Computed values

Calculations on hexagonal diamond Sn in P6_3/mmc with PET-MAD-S 1.6 (machine-learned potential) yield a volume per atom of 35.5 Å³ per atom. In the lab, Sn (I41/amd) shows a volume of 27.06 Å³/atom (298 K, diffraction).
Calculations on ZrCl3 in P63/mcm with PBE+D3(BJ) yield a volume per atom of 26.1 Å³ per atom. As measured, ZrCl3 (C2/m) has a volume of 40.84 Å³/atom (diffraction).
Calculations on Pd6Ge2Si in P-6 ((0001) plane strained biaxially by -1.2%) with DFT-PBEsol yield a volume per atom of 14.5 Å³ per atom.
With PET-OMAD-S (machine-learned potential), we obtain for SiO2 in Fddd (+1% biaxial strain in the (001) plane) a volume per atom of 14.0 Å³ per atom. Experiment gives unstrained SiO2 (P3221) a volume of 12.56 Å³/atom (298 K, diffraction).
With DFT-PBEsol, we obtain for HfGe2N4 in R3m a volume per atom of 11.2 Å³ per atom.
Calculations on SnSi6C7 in R3m (under 2 GPa pressure) with PET-OMat-S (machine-learned potential) yield a volume per atom of 11.2 Å³ per atom.
Calculations on β-Sn3N4 (-0.75% [0001] uniaxial strain) with SevenNet-l3i5+D3(BJ) (machine-learned potential) yield a volume per atom of 17.0 Å³ per atom.
With RPBE, we obtain for PtFe in Pm-3m (remark: not the ground state) a volume per atom of 14.7 Å³ per atom. Measurements on PtFe (P4/mmm) find a volume of 13.80 Å³/atom (diffraction).
Calculations on Si2CGe in R3m with DFT (r2SCAN) yield a volume per atom of 15.2 Å³ per atom.
Calculations on PbZrO3 in Amm2 with DFT-PBEsol yield a volume per atom of 14.5 Å³ per atom. Measurements on PbZrO3 (Amm2) find a volume of 14.36 Å³/atom (diffraction).
With SevenNet-l3i5 (machine-learned potential), we obtain for AgCuCoIn in F-43m (under 10 GPa pressure) a volume per atom of 14.4 Å³ per atom.
Calculations on TiTaAl6 in Cmmm ((001) plane strained biaxially by -1.5%) with EAM (force field) (remark: doubtful: it relaxed to a cell whose proportions differ from the given one's by over 8%) yield a volume per atom of 16.5 Å³ per atom.
With SevenNet-l3i5 (machine-learned potential), we obtain for Co3Ni2Si10 in Immm (-3% biaxial strain in the (100) plane) a volume per atom of 12.6 Å³ per atom.
Calculations on Sr2HfRuO6 in P4/mcc with DFT-PBE yield a volume per atom of 13.2 Å³ per atom.
With DFT-PBE, we obtain for Cu3Au-type TiPt3 a volume per atom of 15.4 Å³ per atom. In experiments on it, the volume is 14.80 Å³/atom (diffraction).
With DFT (r2SCAN), we obtain for Sc2Se3 in Pnma (-1% biaxial strain in the (100) plane) a volume per atom of 21.1 Å³ per atom.
With DFT-PBEsol, we obtain for BaSrZr2O6 in Pmm2 a volume per atom of 14.4 Å³ per atom.
With PET-OMat-S (machine-learned potential), we obtain for GeSiCSn in Pm a volume per atom of 18.9 Å³ per atom.
With MACE-MPA-0 (machine-learned potential), we obtain for YNbO4 in Cmmm (under 3 GPa pressure) a volume per atom of 13.5 Å³ per atom. Measurements on YNbO4 (C2/c) at ambient pressure find a volume of 12.22 Å³/atom (diffraction).
With Stillinger-Weber (force field), we obtain for zincblende ZnS in F-43m (+1% [111] uniaxial strain) a volume per atom of 19.8 Å³ per atom. Experimentally, unstrained ZnS (F-43m) has a volume of 19.84 Å³/atom (diffraction).
Calculations on Pt3RhAl4 in R3 with TPSS yield a volume per atom of 14.5 Å³ per atom.
With PBE+D4, we obtain for Al2PAs in P-4m2 a volume per atom of 21.4 Å³ per atom.
Calculations on AuAg in P-6m2 with EAM (force field) yield a volume per atom of 16.8 Å³ per atom.
Calculations on Al3B5N8 in Amm2 with r2SCAN+D3(BJ) yield a volume per atom of 10.9 Å³ per atom.